Simulation summary

Q: What does PBEsol give for CdHg5Se2Te4 [Cm] (remark: without LO-TO splitting)?
A: The highest optical phonon frequency at Γ is 164 1/cm.

Task: estimate the HSE06+D3 result for CSbO3 [R-3m] (on the lattice of CBiO3) (remark: without LO-TO splitting).
Answer: highest optical phonon frequency at Γ 1530 1/cm

Q: What does r2SCAN give for SbGaF6 [R-3] (remark: doubtful)?
A: The harmonic mean of the directional hole effective masses is 2.157 m_e.

Q: What does LDA give for InAlGa2TeSe3 [Cm] (biaxially strained by +1.6% in the (100) plane)?
A: The atomic volume is 27 Å^3/atom.

Task: estimate the PBEsol result for MnFe5 [P2/m].
Answer: a 3.941 Å, b lattice parameter 2.766 Å, cell parameter along the c axis 6.242 Å, volumetric mass density 8.593 g/cm³, mean NN distance 2.407 Å and mean Mn–neighbor distance (8 nearest neighbors) 2.408 Å

Q: What does r2SCAN give for Au2In2Sb [P-3m1] (remark: without LO-TO splitting)?
A: The highest optical phonon frequency at Γ is 136 1/cm.

Q: What does rev-vdW-DF2 give for In2BP3 [I-4m2]?
A: The Hill shear modulus is 37.11 GPa, the E_Hill is 96.08 GPa, the elastic stiffness coefficient c11 is 130.3 GPa, the elastic stiffness coefficient c12 is 34.40 GPa and the elastic stiffness coefficient c13 is 58.46 GPa.

Task: estimate the r2SCAN+D3(BJ) result for MgZn2Se3 [P-4m2].
Answer: atomic volume 23 Å^3/atom

Q: What does PBEsol give for ScInS2 [P63/mmc] (-1.5% biaxial strain in the (0001) plane)?
A: The wavenumber of the lowest-lying optical phonon at the Brillouin zone centre (negative if imaginary) is 37.04 1/cm.

Q: What does SCAN+rVV10 give for Hf2TiCN [R3m] (remark: doubtful: it includes the strain energy of another functional's geometry)?
A: The formation enthalpy is -1.3 eV/atom.

Measurements on Si (diamond cubic, Fd-3m) at ambient pressure find a highest zone-centre phonon of 520.4 cm⁻¹ (Raman spectroscopy).
Q: What does PBEsol give for silicon (Si) [Ia-3] (P = 4 GPa) (remark: without LO-TO splitting)?
A: The highest optical phonon frequency at Γ is 496 1/cm.

Q: What does PBEsol give for Sr2ScLaIr [P4/mmm]?
A: The DOS near EF (about ±0.2 eV) is 1.368 states/eV per atom, the Hill shear modulus is 17.06 GPa, the E_Hill is 44.55 GPa, the elastic stiffness coefficient c11 is 68.91 GPa, the elastic stiffness coefficient c12 is 11.40 GPa and the elastic stiffness coefficient c13 is 21.53 GPa.

Task: estimate the r2SCAN result for ordered YSi0.75Ge0.25 [Cm].
Answer: atomic volume 22 Å^3/atom

Q: What does PET-OMat-S (machine-learned potential) give for TaWMo2C4 [P2/m]?
A: The formation enthalpy is 0.0 eV/atom.

Task: estimate the SOGGA11-X result for MnHgCl2 [C2/m] (+2.4% biaxial strain in (010), no Poisson relaxation).
Answer: theoretical energy band gap 3.6 eV

Q: What does BEEF-vdW give for Hf2VN3 [Immm]?
A: The formation enthalpy is -1.4 eV/atom.